Computed values

- HfNbCSi (space group R3m): r2SCAN density of states within about 0.2 eV of the Fermi energy 0.721 states/eV per atom, average Fermi velocity 3.365 10⁵ m/s
- monoclinic silver thallium vanadium oxide AgTlV2O6 (space group C2/c): PBE+U atomic volume 16.7 Å^3/atom [lab value: volume 15.63 Å³/atom (diffraction)]
- GeBiInTe4, sheet, +0.5% biaxial strain in its plane: PBE (remark: doubtful) hole effective mass (harmonic mean over directions) 0.352 m_0
- trigonal Zn2SSe (space group P3m1): Stillinger-Weber (force field) atomic volume 21.4 Å^3/atom
- hexagonal tin zinc selenide SnZnSe2 (space group P-6m2): PW91 (remark: doubtful: it includes the strain energy of another functional's geometry) formation energy per atom -0.35 eV per atom
- BiSbI6, sheet, -0.8% biaxial strain in its plane: WC ionization energy 6.15 eV
- hexagonal tungsten rhenium sulfide WReS4 (space group P-6m2): vdW-DF-cx magnetic moment per atom 0.00 μB/atom
- LiNbO3-type magnesium metasilicate, +1.5% strain applied along the [0001] axis: PBE average transverse strain -0.236 %
- tantalum tin sulfide TaSnS4, freestanding sheet: PBE (remark: without LO-TO splitting) ω_max(Γ) 328 cm^-1
- monoclinic Al2Ga4P5Sb (space group Cm), under biaxial strain of +0.8% in the (010) plane: PBEsol atomic volume 21.7 Å^3/atom
- rhombohedral aluminum gallium sulfide Al3GaS6 (space group R3), +0.75% strain applied along the [0001] axis: PBEsol computed band gap E_g 1.80 eV
- monoclinic tungsten molybdenum oxide WMo3O12 (space group Pm), ε_biax = +2% in the (001) plane, all other strains zero: rev-vdW-DF2 strain energy per atom 7.847 meV per atom, mean biaxial stress (tension positive) 5.046 GPa